Calculations on indium(III) fluoride (InF<sub>3</sub>) [No. 167] with PET-OMat-S (machine-learned potential) yield a volume of 16.2 Å³ per atom. Experimentally, it has a volume of 15.19 Å³/atom (diffraction).
Calculations on Ga7CCl12 [R-3] (at 2 GPa) with LDA yield a volume of 18.9 Å³ per atom.